yttrium disilicate [No. 11] / DFT-HSE06 / Young's modulus in HSE06 161 GPa / shear modulus 63.5 GPa / bulk modulus 114 GPa; vs measured: Y2Si2O7 (C2/m): shear modulus = 65 GPa; Y2Si2O7 (beta (type C), C2/m): Young's modulus = 188 GPa (ceramic, 300 K, nanoindentation); Y2Si2O7 (γ, P21/c): bulk modulus = 112 GPa (ceramic)
Gd3InO6 [R-3] / DFT-HSE06 / Young's modulus in HSE06 153 GPa / shear modulus in HSE06 58 GPa / bulk modulus 146.9 GPa
Ba2 O3 Pb1 [No. 2] / DFT-HSE06 / Young's modulus in HSE06 42 GPa / shear modulus in HSE06 16 GPa / bulk modulus 30.9 GPa
O5 V1 Y2 [No. 62] / DFT-HSE06 / Young's modulus in HSE06 188 GPa / shear modulus 73.5 GPa / bulk modulus in HSE06 141 GPa
CoTi2O5 [Cmcm] / DFT-HSE06 / Young's modulus in HSE06 194 GPa / shear modulus in HSE06 73 GPa / bulk modulus 192.7 GPa
Ga4 O8 V1 [No. 12] / DFT-HSE06 / Young's modulus in HSE06 215 GPa / shear modulus in HSE06 83 GPa / bulk modulus in HSE06 179 GPa / acoustic impedance 39.22 MRayl
Ni2Mo3O8 [P63mc] / DFT-HSE06 / Young's modulus in HSE06 174 GPa / shear modulus 64 GPa / bulk modulus 194 GPa / longitudinal sound speed 6.67 km/s
yttrium borate [No. 62] / DFT-HSE06 / Young's modulus in HSE06 114 GPa / shear modulus 42.3 GPa / bulk modulus 126 GPa; vs measured: YBO3 (monoclinic pseudo-vaterite, C2/c): bulk modulus = 164 GPa (high-pressure powder XRD)